cubic LaTiO3 (Pm-3m)
functional: SevenNet-l3i5 (machine-learned potential)
V/N: 12 Å³/atom
expt.: volume 12.05 Å³/atom (diffraction)